SCAN gives scheelite-type PbWO4 (I41/a) a volume per atom of 14.9 Å^3/atom. Experiment gives it a volume of 15.04 Å³/atom (290 K, diffraction).
PBE0 gives NaSb (P21/c) (on the r2SCAN+rVV10 structure) a computed energy gap of 1.50 eV. In experiments on it, the band gap is 0.82 eV.